DFT results

OZn(100) [Pnma, no. 62], 8.5 Å film / LDA / electron affinity χ: 4.9 eV [measured: OZn (wurtzite, P63mc): electron affinity = 4.35 eV]
AgPdY2 [Fm-3m, no. 225], substitutional Pb on the Ag site (PbAg), 12.5% Pb / HSE06 / average DOS within approximately ±0.4 eV of the Fermi level: 0.532 states/eV per atom
As3SiTi2 [P-4m2, no. 115], neutral Si-site vacancy (VSi), 24-atom cell / PBEsol / average DOS within approximately ±0.4 eV of the Fermi level: 0.366 states/eV per atom
Ni3Au3InSn5 [P3m1], neutral Au vacancy (site 1 of 3), 36-atom cell / mBEEF / average DOS within approximately ±0.4 eV of the Fermi level: 0.444 states/eV per atom
CTi2, film with its surfaces parallel to the (100) planes, about 10 Å thick, with Cr for the outermost Ti / PBEsol / net spin moment: 0.4 μB per atom
Br6MnRbV [P312, no. 149], neutral Br-site vacancy (v_Br), 27-atom cell / PBEsol / average DOS within approximately ±0.4 eV of the Fermi level: 0.454 states/eV per atom / near-EF spin polarization: 100 % / total magnetic moment per cell: 22 μB / largest atomic spin magnetic moment: 4.429 μB
L12 NbRu3 [Pm-3m, no. 221], substitutional Ag on the Nb site (AgNb), 1 in 8 / SevenNet-0 (machine-learned potential) / ΔE_sub: 2.5 eV
ClCoSe [C2/m, no. 12] / r²SCAN+rVV10 / Hill shear modulus: 22.87 GPa / VRH Young's modulus: 57.61 GPa / Poisson's ratio from the Hill-averaged bulk and shear moduli: 0.260
P3RbZn4 [R-3m, no. 166] / HSE06 / calculated largest eigenvalue gap in the neighborhood of the Fermi level: 1.162 eV / calculated E_LUMO − E_HOMO: 1.162 eV
TaPd9Ga2 [I4/mmm] / PBEsol / average DOS within approximately ±0.4 eV of the Fermi level: 0.459 states/eV per atom
AgZn4 [Immm], (001) surface, 6.8 Å film / r2SCAN / nearest-neighbor distance averaged over all atoms: 2.672 Å / film thickness t from the outermost nuclear positions: 5.605 Å / min. internuclear distance: 2.639 Å
Ca2FeO6W [R3, no. 146], substitutional Mo on the W site (MoW), 1 in 4 / SOGGA (remark: doubtful) / average DOS within approximately ±0.4 eV of the Fermi level: 0.248 states/eV per atom / near-EF spin polarization: -96.08 % / total magnetic moment per cell: 16 μB / largest atomic spin magnetic moment: 3.713 μB
CoMgZn11 [P-1, no. 2], neutral Zn-site vacancy (VZn) (next to 2 Co and 8 Zn), 26-atom cell / HISS / average DOS within approximately ±0.4 eV of the Fermi level: 0.235 states/eV per atom
La4Sr(101) [I4/mmm, no. 139], 11.0 Å film / HSE06 / calculated E_gap: 0.0 eV
Co5Ga4Mg(110) [P4/mmm, no. 123], 8.1 Å film / HSE06 (remark: doubtful: it includes the strain energy of another functional's geometry) / E_surf: 0.3 J m-2
Co6HfSi6(10-11) [P6/mmm, no. 191], 3.7 Å film / r²SCAN+rVV10 / work function Φ: 4.9 eV
Ca5Pd4Au [P4/mmm] / PBEsol / bulk modulus: 62 GPa
Ti2ZnGe3 [Amm2] / PET-OMat-S (machine-learned potential) (remark: without LO-TO splitting) / ω_max(Γ): 290 cm^-1
CaIr2In7 [I4/mmm], (100) surface, 4.6 Å film / PBEsol / average DOS within approximately ±0.2 eV of the Fermi level: 0.729 states/eV per atom
CMo2N2Ta(11-20) [P-6m2, no. 187], 7.2 Å film / r²SCAN+SOC (remark: doubtful: it includes the strain energy of another functional's geometry) / E_surf: 3.1 J m-2
N2Sc4Te3 [Pnma, no. 62] / r²SCAN+SOC (remark: doubtful: it includes the strain energy of another functional's geometry) / formation energy from the elements: -1.7 eV/atom
Fe5NiPdPt3 [P4mm, no. 99] / PBEsol / bulk modulus: 222 GPa
Zr2Sn [P4/nmm] / MACE-MPA-0 (machine-learned potential) / formation energy from the elements: -0.4 eV/atom
In4Sn5 [I4/mmm, no. 139], substitutional Pb on the Sn site (PbSn) (next to 8 In and 4 Sn), 1 in 15 / PBEsol (remark: doubtful) / average DOS within approximately ±0.4 eV of the Fermi level: 0.462 states/eV per atom
O4ScV [P2/c, no. 13] / HISS / calculated direct band gap: 4.256 eV [measured: O4ScV (I41/amd): optical gap = 3.49 eV (77 K, lowest band of the luminescence excitation spectrum)]
Cd2Te5Zn3 [R3m, no. 160], neutral Cd-site vacancy (VCd) (site 1 of 2), 40-atom cell, from the pure elements / r2SCAN / formation energy: 2.5 eV
Ba5Pt2In [Fmmm], neutral In vacancy, 32-atom cell / rev-vdW-DF2 / average DOS within approximately ±0.4 eV of the Fermi level: 0.829 states/eV per atom
BrClCo2Te2 [Pmm2, no. 25], 2D sheet, 1 layer / r²SCAN+rVV10 / average DOS within approximately ±0.2 eV of the Fermi level: 0.316 states/eV per atom / near-EF spin polarization: 5.86 % / largest atomic spin magnetic moment: 0.336 μB
As3STe4Y8 [R-3m, no. 166] / LDA / average DOS within approximately ±0.4 eV of the Fermi level: 0.383 states/eV per atom
NiAuAgIn2 [P3m1] / MACE-MPA-0 (machine-learned potential) (remark: without LO-TO splitting) / ω_max(Γ): 180 cm^-1
ClF2IK2 [I4mm, no. 107] / PBEsol / cell volume per atom: 25 Å³ per atom
RbKPtTe2 [Imm2], Na substituting for Rb, 1 in 8 / PBEsol / ΔE_sub: 0.5 eV